DFT results

Compound, Symmetry, Case, Method, Remark, Calculated band gap [eV], measured
CuIr, "P4/mmm, tetragonal", 3/3 superlattice, GGA-PBE, -, 0.0, -
antifluorite Rb₂Se, "Fm3̄m, cubic", -, r²SCAN, -, 2.2, -
ordered Mg₀.₅Zn₀.₅Se, "Pmc2₁, orthorhombic", 3/3 superlattice, PBE0, -, 3.7, -
Sc2O3, P-3m1, -, GGA-PBEsol, -, 3.4, "Sc2O3 (cubic, Ia-3): band gap 6.0 eV"
Cu₆PdRhN₂, "P4/mmm, tetragonal", 1/1 superlattice, BLYP, -, 0.0, -
dhcp Al, P63/mmc, -, MS2, -, 0.0, "Al (phase not stated): band gap 0 eV (a metal, no gap)"
CsSnClIBr, "P4/mmm, tetragonal", 2/2 superlattice, HSE06@PBE, -, 0.7, -
YHfC₄, "Pmmm, orthorhombic", -, MS2, -, 0.0, -
ordered WS₀.₅Se₁.₅, "P3̄m1, trigonal", -, HSE, -, 1.1, -
ordered Mo₃Si₀.₅Ge₀.₅, "Pm3̄, cubic", 1/1 superlattice, DFT-LDA, -, 0.0, -
Cd₄BiAsCl₂, "P3m1, trigonal", 2/2 superlattice, PW91, -, 0.0, -
MoSTe, -, "two-dimensional (2D) nanosheet, 180°-twisted bilayer, S-on-Mo stacking", PBE+D3(BJ), doubtful: the gap is so narrow that the bands may be crossed or inverted, 0.0, -
ordered BTa₀.₅Nb₀.₅O₄, "I4̄m2, tetragonal", 1/1 superlattice, PBE0@PBE, -, 5.8, -
ordered W₀.₅Mo₀.₅Se₂, "P6̄m2, hexagonal", -, B3LYP, -, 1.8, "W0.5Mo0.5Se2 (monolayer, P63/mmc): optical gap 1.65 eV (monolayer, 12 K, photoluminescence)"
Sn2Si2CGe3, Pmm2, -, SCAN, -, 0.0, -
ZrPtGe, "F4̄3m, cubic", -, HSE03, -, 1.5, -
SnGeS2, Cm, -, GLLB-SC, -, 0.5, -
LiAg, "R3̄m, rhombohedral", 1/1 superlattice, DFT-LDA, -, 0.0, -
BaSrZrSnO₆, "Pmm2, orthorhombic", 2/2 superlattice, HSE06@PBE, -, 4.9, -
CsSnClI₂, "Pmmm, orthorhombic", -, GGA-PBEsol, -, 1.5, -
MoSSe, -, "two-dimensional (2D) nanosheet, bilayer, parallel stacking, S above a hollow site", PBE+D3(BJ), -, 0.8, -
Li2FeO2, P-3m1, -, WC, -, 0.0, -
Sc₂In₂AlGaN₆, "Cm, monoclinic", 2/2 superlattice, GGA-PBE, -, 1.7, -
BiSbTe₃, -, two-dimensional (2D) nanosheet, PBE+D3, -, 0.8, -